First-principles data

1. Zr4Sc2C3 in C2/m: PBEsol volume 17 Å³ per atom
2. Sc2Ag3 in I4/mmm, tetragonal: HSE06 volume 19 Å³ per atom
3. ordered Ga2Si0.5Ge0.5Se in I-4, tetragonal: HISS volume 23 Å³ per atom
4. ordered Ga0.75Al0.25P0.25Sb0.75 in Cm, monoclinic: PBEsol volume 26 Å³ per atom
5. ordered Mg0.25Hg0.75O in Cmcm, orthorhombic: MACE-MPA-0 (machine-learned potential) (remark: doubtful: it relaxed to a cell whose proportions differ from the given one's by over 8%) volume 17 Å³ per atom
6. Al4PAs3 in Pmm2, -4.5% uniaxial strain along [001]: r²SCAN volume 22 Å³ per atom
7. Ru5Ir in P-62m, hexagonal: HSE06 volume 13 Å³ per atom
8. CaSnS2 in P4/nmm, tetragonal, initialized as orthorhombic Pmn2_1: LDA volume 23 Å³ per atom
9. ZrSi5C6 in R3, rhombohedral: MS1 volume 11 Å³ per atom
10. FeP2 in I4/mcm: PET-OMat-S (machine-learned potential) volume 12 Å³ per atom
11. InGaS2Se in Cm, monoclinic: vdW-DF2 volume 28 Å³ per atom
12. B6SbP5 in P31m: r²SCAN+D3(BJ) volume 12 Å³ per atom
13. HfFeIrIn in F-43m, cubic, (110) biaxial strain, ε = +2.4%: r²SCAN volume 16 Å³ per atom
14. NbW4Mo in Amm2: PBEsol (remark: doubtful: it relaxed to a cell whose proportions differ from the given one's by over 8%) volume 16 Å³ per atom
15. TaAu in Cmme, orthorhombic, P = 20 GPa: PBEsol volume 16 Å³ per atom
16. Sc2Rh4Cu2B in I4/mmm, tetragonal: r²SCAN+SOC volume 14 Å³ per atom
17. Ag2B2TeS2Se in C2, +1.2% biaxial strain in the (001) plane: PBEsol volume 18 Å³ per atom
18. TiPH in F-43m: HSE12 volume 14 Å³ per atom
19. SiP (silicon phosphide) in R3m, rhombohedral, P = 1 GPa: rev-vdW-DF2 volume 20 Å³ per atom; vs measured: SiP (Cmc21) at ambient pressure: volume = 20.64 Å³/atom (293 K, diffraction)
20. CrMo3Ru2 in R-3m, +2.4% biaxial strain in the (11-20) plane: r²SCAN+SOC volume 15 Å³ per atom
21. AlB2-type VB2 in P6/mmm: LDA volume 8 Å³ per atom; vs measured: volume = 7.82 Å³/atom (diffraction)
22. RhZnCu4 in F-43m, cubic: PBEsol volume 12 Å³ per atom
23. SrO2 (strontium peroxide) in C2/c, monoclinic, P = 7.5 GPa: vdW-DF volume 14 Å³ per atom; vs measured: SrO2 (I4/mmm) at ambient pressure: volume = 13.76 Å³/atom (diffraction)
24. FePt2Pd in P4/mmm, tetragonal: r²SCAN-L (remark: not the ground state) volume 15 Å³ per atom